First-principles data

* LuWAs3 (R-3c, #167): PBE density of states N(E) averaged over approximately E_F ± 0.2 eV 0.620 states/eV per atom
* CoCu (P-6m2, #187), biaxial ε_∥ = +1.6%, (10-10) plane: vdW-DF density of states N(E) averaged over approximately E_F ± 0.2 eV 0.980 states/eV per atom, mean Fermi speed 3.292 10⁵ m/s, near-E_F spin polarization -66.52 %, largest atomic spin magnetic moment 1.607 Bohr magnetons
* IrNi3GeSi3 (Pm, #6): PW91 density of states N(E) averaged over approximately E_F ± 0.2 eV 0.275 states/eV per atom
* NiPt (P-6m2, #187): revPBE density of states N(E) averaged over approximately E_F ± 0.2 eV 1.638 states/eV per atom, mean Fermi speed 2.510 10⁵ m/s, near-E_F spin polarization -74.57 %, largest atomic spin magnetic moment 0.840 Bohr magnetons [experimental value: Ni0.5Pt0.5 (alloy, Fm-3m): ordered moment = 0.28 μB (for Ni, magnetic diffuse neutron scattering)]